Calculated properties

ZnSiN₂ (space group P6̄m2) by LDA (remark: without LO-TO splitting) => top optical phonon 740 cm-1
KScZr₂O₆ (space group P4/mmm) by PBE (remark: without LO-TO splitting) => top optical phonon 807 cm-1
GeSi₅ (space group P3m1), under 4 GPa pressure by PET-MAD-S 1.6 (machine-learned potential) (remark: without LO-TO splitting) => top optical phonon 528 cm-1
zinc-blende CdTe by PBEsol (remark: without LO-TO splitting) => top optical phonon 143 cm-1; vs experimental value: highest zone-centre phonon = 141 cm⁻¹ (Raman scattering)
ordered HgCl₀.₅I₀.₅ (space group I4mm), uniaxially strained by +3% along [110], zero transverse strain by SevenNet-0+D3(BJ) (machine-learned potential) (remark: without LO-TO splitting) => top optical phonon 230 cm-1
rock-salt GaAs (space group Fm3̄m) by PBEsol (remark: without LO-TO splitting) => top optical phonon 127 cm-1; vs experimental value: GaAs (F-43m): highest zone-centre phonon = 269.1 cm⁻¹ (polycrystal, 295 K, micro-Raman)
Pt₂IrIn (space group P4/mmm) by MACE-MPA-0 (machine-learned potential) (remark: without LO-TO splitting) => top optical phonon 170 cm-1
ordered Si₀.₅Sn₀.₅ (space group Pmma) by PET-MAD-S 1.6 (machine-learned potential) (remark: without LO-TO splitting) => top optical phonon 428 cm-1
ordered Sc₀.₅Ga₀.₅N (space group R3m) by PBE (remark: without LO-TO splitting) => top optical phonon 619 cm-1
ThCN (space group C2/m), (100) biaxial strain, ε = -1% by PBEsol (remark: without LO-TO splitting) => top optical phonon 1841 cm-1
GeSc₂Se₂Te₂ (space group Imm2) by PET-OMat-S (machine-learned potential) (remark: without LO-TO splitting) => top optical phonon 238 cm-1
Pb3WS6 (space group Fm-3m) by PET-MAD-S 1.6 (machine-learned potential) (remark: without LO-TO splitting) => top optical phonon 454 cm-1